First-principles data

[r²SCAN+rVV10] Cu4Pt5IrTe11I4 (C2/m, no. 12): ΔH_f = -0.27 eV/atom
[r2SCAN] CsLa3Ni8Ge8 (P4/mmm, no. 123): ΔH_f = -0.55 eV/atom
[r2SCAN] Ce2Ta2C3 (Cmmm, no. 65): ΔH_f = -0.44 eV/atom
[r2SCAN] Ba13Au14Bi14 (R-3m, no. 166): ΔH_f = -0.88 eV/atom
[HSE06] CsAgHfS3 (P2_1/m, no. 11): ΔH_f = -1.33 eV/atom
[r2SCAN] La3AsS2 (I4/mmm): ΔH_f = -2.24 eV/atom
[HSE06] GaSnSbO6 (P4_2nm, no. 102): ΔH_f = -1.66 eV/atom
[PBEsol] KNi2P4 (I4/mmm, no. 139): ΔH_f = -0.47 eV/atom
[r²SCAN+rVV10] CdAl4As4Te (I-4, no. 82): ΔH_f = -0.51 eV/atom
[r²SCAN0] Sr16AuZr7O32 (P-1, no. 2): ΔH_f = -3.21 eV/atom
[r2SCAN] Nb2W3Ir (P4/mmm): ΔH_f = -0.15 eV/atom
[r2SCAN] TiMo2As2S2 (P6_3/mmc, no. 194): ΔH_f = -0.75 eV/atom
[r²SCAN+U] Ni2TiSi2O8 (P2_1/c, no. 14): ΔH_f = -2.48 eV/atom
[r2SCAN] Ti9O17 (Cm, no. 8): ΔH_f = -3.26 eV/atom
[r2SCAN] strontium calcium orthosilicate (Pnma, no. 62): ΔH_f = -3.31 eV/atom
[r2SCAN] ThMn2B2C (I4/mmm): ΔH_f = -0.38 eV/atom
[r2SCAN] magnesium sulphide (P4, no. 75): ΔH_f = -1.65 eV/atom; vs measured: MgS (rock salt, Fm-3m): formation enthalpy -346 kJ/mol
[r2SCAN] Al4SiC4 (I-42m, no. 121): ΔH_f = -0.05 eV/atom
[r2SCAN] CsTh6Al7Si11 (P-6m2, no. 187): ΔH_f = -0.46 eV/atom
[r2SCAN] La4C (Pm-3m, no. 221), without spin polarization: ΔH_f = 0.04 eV/atom
[r2SCAN] PbAl2S3 (P-3m1, no. 164): ΔH_f = -1.00 eV/atom
[r²SCAN+rVV10] zinc-blende ZnS (F-43m): ΔH_f = -0.97 eV/atom; vs measured: formation enthalpy -205.98 kJ/mol, or -1.0674 eV/atom (298 K, more stable of two crystalline forms)
[r2SCAN] V2WCo3GaGe2 (Imm2, no. 44): ΔH_f = -0.23 eV/atom
[r²SCAN+U] K2Ni2Si2O7 (P6_3/mcm, no. 193): ΔH_f = -2.30 eV/atom
[r2SCAN] SnIr3Te5 (P2/m, no. 10): ΔH_f = -0.35 eV/atom
[HSEsol] Cu16Zn7InSn8PTe7Se24 (Cm, no. 8): ΔH_f = -0.45 eV/atom
[r2SCAN] NbAlSb (P4/nmm): ΔH_f = -0.26 eV/atom
[r2SCAN] Fe2CoB3 (P-1): ΔH_f = -0.24 eV/atom
[r2SCAN] Ti4CuGa7Al4 (Immm, no. 71): ΔH_f = -0.41 eV/atom
[r2SCAN] ScTaRu2 (Fm-3m, no. 225): ΔH_f = -0.68 eV/atom
[r2SCAN] EuO (Fm-3m): ΔH_f = -3.03 eV/atom; vs measured: formation enthalpy -589.9 kJ/mol (cubic, 298 K)
[r2SCAN] iron trigallide (P4_2/mnm, no. 136): ΔH_f = -0.10 eV/atom; vs measured: formation enthalpy -99.2 kJ/mol (powder, 298 K, direct synthesis calorimetry)